Compound, Space group, Case, experimental value, Method, Result
Cs2Sn2Cl5I, Amm2, +2% biaxial strain in the (001) plane, -, HSE, lattice parameter a 5.733 angstrom; cell length b 12.17 angstrom; c-axis lattice parameter 11.39 angstrom; calculated density 3.376 g/cc; average nearest-neighbor distance 2.929 angstrom; minimum first-shell distance around Cs 3.596 angstrom
Cd3Mg2S4Se, "Imm2, no. 44", under biaxial strain of +0.75% in the (001) plane, -, r²SCAN, lattice parameter a 4.169 angstrom; cell length b 4.177 angstrom; c-axis lattice parameter 28.75 angstrom; calculated density 3.935 g/cc; average nearest-neighbor distance 2.508 angstrom; minimum first-shell distance around Se 2.559 angstrom
AsLa2P4Sc3, "Imm2, no. 44", under biaxial strain of +2.4% in the (010) plane, -, r²SCAN, lattice parameter a 4.095 angstrom; cell length b 5.681 angstrom; c-axis lattice parameter 20.48 angstrom; calculated density 4.263 g/cc; average nearest-neighbor distance 2.807 angstrom; minimum first-shell distance around As 2.768 angstrom
AsAuCa, "P-6m2, no. 187", +3% strain applied along the [1-100] axis, -, r²SCAN, lattice parameter a 4.441 angstrom; c-axis lattice parameter 4.135 angstrom; calculated density 7.519 g/cc; average nearest-neighbor distance 2.758 angstrom; minimum first-shell distance around Au 2.526 angstrom; maximum distance from Au to its first-shell neighbors 2.539 angstrom
MoNbZr, "P3m1, no. 156", -, -, r²SCAN, lattice parameter a 4.570 angstrom; c-axis lattice parameter 3.073 angstrom; calculated density 8.365 g/cc; average nearest-neighbor distance 2.789 angstrom
chalcopyrite BCuSe2, -, -, -, r²SCAN, lattice parameter a 5.286 angstrom; c-axis lattice parameter 9.674 angstrom; calculated density 5.707 g/cc; average nearest-neighbor distance 2.162 angstrom
MoO8V2, "Cmm2, no. 35", +2% strain applied along the [001] axis, "MoO8V2 (Cmm2): a = 3.62, b = 19.4, c = 4.13 Å (diffraction, on the paper's own axes)", r²SCAN, lattice parameter a 3.633 angstrom; cell length b 19.10 angstrom; c-axis lattice parameter 4.228 angstrom; calculated density 3.688 g/cc; average nearest-neighbor distance 1.718 angstrom; minimum first-shell distance around V 1.578 angstrom
Sn2TaTi3, "P-3m1, no. 164", -, -, r²SCAN, lattice parameter a 4.689 angstrom; c-axis lattice parameter 5.710 angstrom; calculated density 8.584 g/cc; average nearest-neighbor distance 2.782 angstrom
magnesite (magnesium carbonate), -, under biaxial strain of -0.75% in the (0001) plane, "unstrained MgCO3 (magnesite, R-3c): a = 4.633, c = 15.016 Å (synthetic); unstrained MgCO3 (trigonal, R-3c): density 2958 kg/m³ (298 K)", GGA-PBEsol, lattice parameter a 4.614 angstrom; c-axis lattice parameter 14.98 angstrom; calculated density 3.043 g/cc; average nearest-neighbor distance 1.451 angstrom; minimum first-shell distance around O 1.291 angstrom; maximum distance from O to its first-shell neighbors 1.291 angstrom
NiSn4, "I4/mmm, no. 139", under biaxial strain of -1.2% in the (001) plane, -, r²SCAN, lattice parameter a 4.333 angstrom; c-axis lattice parameter 12.37 angstrom; calculated density 7.632 g/cc; average nearest-neighbor distance 2.685 angstrom; minimum first-shell distance around Sn 2.685 angstrom; maximum distance from Sn to its first-shell neighbors 3.174 angstrom
PtSSi, "Pca21, no. 29", -, -, r²SCAN, lattice parameter a 5.798 angstrom; cell length b 5.885 angstrom; c-axis lattice parameter 5.746 angstrom; calculated density 8.645 g/cc; average nearest-neighbor distance 2.268 angstrom; minimum first-shell distance around S 2.215 angstrom
cubic antiperovskite Ca3GeO, "Pm-3m, no. 221", -, a = 4.728 Å (diffraction), r²SCAN, lattice parameter a 4.704 angstrom; calculated density 3.331 g/cc; average nearest-neighbor distance 2.547 angstrom; minimum first-shell distance around O 2.352 angstrom; maximum distance from O to its first-shell neighbors 2.352 angstrom
HfSnSe2Te2, P-3m1, -, -, r²SCAN+D3(BJ), lattice parameter a 3.890 angstrom; c-axis lattice parameter 12.97 angstrom; calculated density 6.936 g/cc; average nearest-neighbor distance 2.800 angstrom; minimum first-shell distance around Hf 2.868 angstrom; maximum distance from Hf to its first-shell neighbors 2.868 angstrom
BrCl3Sn, "Pmn21, no. 31", -, -, HSE06+D3, lattice parameter a 8.086 angstrom; cell length b 6.926 angstrom; c-axis lattice parameter 6.576 angstrom; calculated density 2.750 g/cc; average nearest-neighbor distance 2.322 angstrom; minimum first-shell distance around Cl 2.294 angstrom
BaGaPtSn2, "Fmm2, no. 42", -, -, r²SCAN, lattice parameter a 6.760 angstrom; cell length b 6.785 angstrom; c-axis lattice parameter 11.00 angstrom; calculated density 8.418 g/cc; average nearest-neighbor distance 2.774 angstrom; average distance between Ba and its 17 nearest neighbours 3.651 angstrom
silicon diselenide, "Ibam, no. 72", under an applied pressure of 8 GPa, "SiSe2 (Ibam): a = 6.003 Å (quoted from Pearson's Handbook, on the paper's own axes); SiSe2 (Ibam) at ambient pressure: density 3.65 g/cm³", HSE06+D3, lattice parameter a 5.516 angstrom; cell length b 8.303 angstrom; c-axis lattice parameter 5.629 angstrom; calculated density 4.793 g/cc; average nearest-neighbor distance 2.246 angstrom; minimum first-shell distance around Se 2.246 angstrom